Simulation summary

PBEsol predicts that monoclinic AgMgPS2O2 [C2] has a lowest optical-branch frequency at the BZ center (negative for an imaginary mode) of 59.47 cm^-1. HSE06+D3 predicts that monoclinic ordered BCl0.5Br2.5 [Pm] has a unit-cell edge length a of 6.584 Å, a unit cell dimension c of 6.608 Å, a D_calc of 2.789 g/cc, an avg. NN distance r_NN of 1.853 Å, a conventional unit-cell parameter β of 119.7 ° and a minimum distance from B to its nearest neighbors of 1.728 Å. SevenNet-0 (machine-learned potential) predicts that tetragonal MoPt5Cu4 [P4/mmm] (+2% equibiaxial strain in (001)) has a volume of 14.4 Å³ per atom. rVV10 gives trigonal SiO2 [P-3m1] a volume of 9.7 Å³ per atom. In experiments on SiO2 (P3121), the volume is 12.62 Å³/atom (diffraction). HSE06 predicts that CdGa2S2Se2 [P1] (on the lattice of MnGa2S2Se2) has a B_0 of 44 GPa. BEEF-vdW gives hexagonal BaPdO3 [P6_3/mmc] a volume of 15.5 Å³ per atom. r2SCAN gives rhombohedral ordered Sn2.5Ge1.5C [R3m] a formation energy of 0.56 eV/atom. HISS predicts that hexagonal CaGaAsO [P6_3mc] (+2.25% shear deformation between [0001] and [1-100]) has a calculated E_gap of 2.83 eV. PBEsol predicts that tetragonal Ti4VSn3 [I4/mmm] has a formation energy of -0.26 eV/atom. PBEsol+D3(BJ) gives hexagonal CaAg2 [P6/mmm] (remark: doubtful: it relaxed to a cell whose proportions differ from the given one's by over 8%; without LO-TO splitting) a highest Γ-point phonon frequency of 176 cm^-1. HSE06+D3 predicts that C10H8BCl2N2 [P-1] (at 1 GPa) has a volume of 10.4 Å³ per atom. Measurements on C10H8BCl2N2 (P-1) at ambient pressure find a volume of 11.18 Å³/atom (100 K, diffraction). PBEsol predicts that rhombohedral KOH [R3m] (remark: doubtful) has a unit cell dimension c of 8.429 Å. MS-B86bl gives α-Fe2O3 [R-3c] (+3.38% shear strain between [11-20] and [0001]) a net magnetic moment μ of 1.99 μ_B/atom. Experiment gives unstrained Fe2O3 (α (hematite), R-3c) a saturation moment per atom of 0.002 μB (in a saturating field, along perpendicular to [111], weak ferromagnetic moment of canted antiferromagnet). PET-OMat-S (machine-learned potential) gives trigonal PbSi5Ge6 [P3m1] a Hill shear modulus of 36.50 GPa, a Young's modulus (Voigt–Reuss–Hill average) of 91.56 GPa, a C11 of 113.7 GPa, a C12 of 36.21 GPa, a C13 of 34.40 GPa and a C33 of 121.3 GPa. GW (G₀W₀@HSE06) predicts that Al2TeSe [P63mc] has a calculated minimum vertical band gap of 2.871 eV. r2SCAN+rVV10 predicts that cubic SrHfGe2O6 [F-43m] (remark: doubtful) has an average electron effective mass of 0.38 m₀.